{"compound": "Li2BeF4", "space_group": "Fd-3m", "method": "HSE06", "net magnetic moment μ [Bohr magnetons per atom]": 0.00}
{"compound": "hexagonal Ba3SnN", "space_group": "P63/mmc", "method": "r2SCAN+rVV10", "formation energy per atom [eV per atom]": -0.78}
{"compound": "orthorhombic TaMoCN", "space_group": "Pmm2", "method": "r2SCAN+rVV10", "formation energy per atom [eV per atom]": -0.79}
{"compound": "orthorhombic RbAcCdTe3", "space_group": "Cmcm", "method": "r2SCAN", "formation energy per atom [eV per atom]": -1.37}
{"compound": "orthorhombic K2BeP2", "space_group": "Pnma", "method": "HSE06", "theoretical energy band gap [eV]": 2.05}
{"compound": "orthorhombic LaPd2Cu", "space_group": "Cmcm", "method": "PBE", "B_0 [GPa]": 95}
{"compound": "monoclinic KNa2FeF6", "space_group": "C2/m", "method": "r2SCAN+U", "volume per atom [Å³/atom]": 16.4}
{"compound": "cubic Ta3Co8Zn3", "space_group": "Fm-3m", "method": "the learned potential PET-OMATPES, at its own relaxed structure and not DFT's", "MLIP-relaxed volume [Å³/atom]": 12.73, "E_f (MLIP energies, MLIP-relaxed geometries) [eV per atom]": 0.058, "machine-learned force field energy above the hull of competing phases at MLFF-optimised geometries [meV per atom]": 222}
{"compound": "trigonal Na3LaO3", "space_group": "P-31m", "method": "r2SCAN", "ρ [g cm⁻³]": 3.87, "E_coh [eV per atom]": 4.34}
{"compound": "VP2O7", "space_group": "P21", "method": "PBE+U", "volume per atom [Å³/atom]": 13.1, "experimental value": "volume 12.38 Å³/atom (diffraction)"}
{"compound": "Ba2Ce2U3O11", "space_group": "R-3m", "method": "r2SCAN+U", "formation energy per atom [eV per atom]": -3.52}
{"compound": "rhombohedral TlCdVO4", "space_group": "R3", "method": "r2SCAN", "ρ [g cm⁻³]": 5.35, "E_coh [eV per atom]": 4.59}
{"compound": "monoclinic Co3V2O8", "space_group": "C2/m", "method": "r2SCAN+U", "maximum local moment m_max [μ_B]": 2.60, "net magnetization [T]": 0.00, "energy gain of the FM state over the most stable alternative spin configuration [meV per magnetic atom]": -4}
{"compound": "hexagonal Nb2FeC", "space_group": "P63/mmc", "method": "r2SCAN", "maximum local moment m_max [μ_B]": 2.73, "net magnetization [T]": 0.44, "spin polarization ratio at the Fermi energy (absolute value) [%]": 10, "energy gain of the FM state over the most stable alternative spin configuration [meV per magnetic atom]": 12}
{"compound": "tetragonal NaSbBr6", "space_group": "P42/m", "method": "r2SCAN+rVV10", "net magnetic moment μ [Bohr magnetons per atom]": 0.00}
{"compound": "rhombohedral Ba2NiTaO6", "space_group": "R-3m", "method": "r2SCAN", "ρ [g cm⁻³]": 7.29, "energy above the lowest-energy combination of other phases [meV per atom]": 30, "E_coh [eV per atom]": 6.12}